In the lab, HfGeO4 (I41/a) shows a volume of 10.34 Å³/atom (diffraction). PBEsol predicts that HfGeO4 (space group Pmn21) has an atomic volume of 10.9 Å³ per atom.
Experimentally, HAlO2 (Pnma) has a volume of 7.38 Å³/atom (diffraction). PBEsol+D3(BJ) gives HAlO2 (space group Pmmn) an atomic volume of 7.8 Å³ per atom.
SevenNet-l3i5 (machine-learned potential) gives CoPtPdNi (space group Cmmm) (+1% uniaxial strain along [001]) an atomic volume of 13.5 Å³ per atom.
r2SCAN predicts that W3Ta3PtAg (space group Pmmm) ((001)-plane biaxial strain: -2.25%) has an atomic volume of 16.2 Å³ per atom.